DFT results

formula  symmetry  case  functional  remark  result  measured
trigonal Zn2Mg4S3Se3  P3m1  -  r²SCAN  -  average volume per atom 23.3 Å³/atom  -
trigonal Ga3Pd2  P-3m1  -  HSE03  -  computed band-gap energy 0.00 eV  -
monoclinic Tl2LiKO2  Cm  -  GGA-PBEsol  -  average volume per atom 21.0 Å³/atom  -
tetragonal Mg4K2Cs2SbP3  I4mm  -  GGA-PBEsol  -  orientationally averaged effective hole mass (harmonic average) 0.643 m_e; G_VRH 14.77 GPa; Young's modulus (Voigt–Reuss–Hill average) 36.40 GPa; elastic modulus C11 61.20 GPa; elastic modulus C12 7.87 GPa  -
trigonal Sn2HfS5Se  P3m1  -  r2SCAN+D3(BJ)  -  orientationally averaged effective hole mass (harmonic average) 0.584 m_e  -
rhombohedral ordered Sn0.3Ge0.1Si0.6  R3m  +3.38% shear, axes [0001] and [11-20]  HSE  -  computed band-gap energy 0.38 eV  -
TaS2  R-3m  -0.8% biaxial strain in the (0001) plane  DFT-LDA  without LO-TO splitting  maximum zone-center phonon frequency (no LO-TO splitting) 385 cm-1  unstrained TaS2 (2H, P63/mmc): highest zone-centre phonon 404 cm⁻¹ (single crystal, 300 K, Raman spectroscopy)
trigonal Mo2Ge  P-31m  -  r²SCAN  doubtful: it relaxed to a cell whose proportions differ from the given one's by over 8%  N(E) within ~0.2 eV of E_F 0.480 states/eV per atom  -
Ag2SiS3  C2/c  -  r²SCAN  -  ΔE_f -0.38 eV per atom  -
KSrBiBr6  P312  -  r2SCAN+D3(BJ)  doubtful: it includes the strain energy of another functional's geometry  ΔE_f -1.81 eV per atom  -
ilmenite-type TiNiO3  -  [0001] axis strained uniaxially by -1.5%  r²SCAN  not the ground state  computed band-gap energy 2.16 eV  -
tetragonal MnLiCsTe2  I-4m2  -  GGA-PBEsol  not the ground state  lowest zone-centre optic mode frequency (negative when imaginary) 52.76 cm-1  -
PbInFeF6  P3m1  -  LDA+U  -  largest local spin magnetic moment μ_spin 4.245 μ_B  -
SrGeP2  I-42d  -  GGA-PBEsol  -  electron effective mass m* 0.37 m_e  -
monoclinic GaSn2CuO4  C2/m  [001] axis strained uniaxially by +1%  HSE12s  -  computed smallest valence-to-conduction band gap at the same k-point 2.467 eV; energy difference ΔE with respect to the unstrained lattice 0.727 meV/atom; uniaxial tensile stress (negative in compression) 1.626 GPa  -
trigonal Cd2SrO3  P-3m1  -  LAK  -  ΔE_f -1.92 eV per atom  -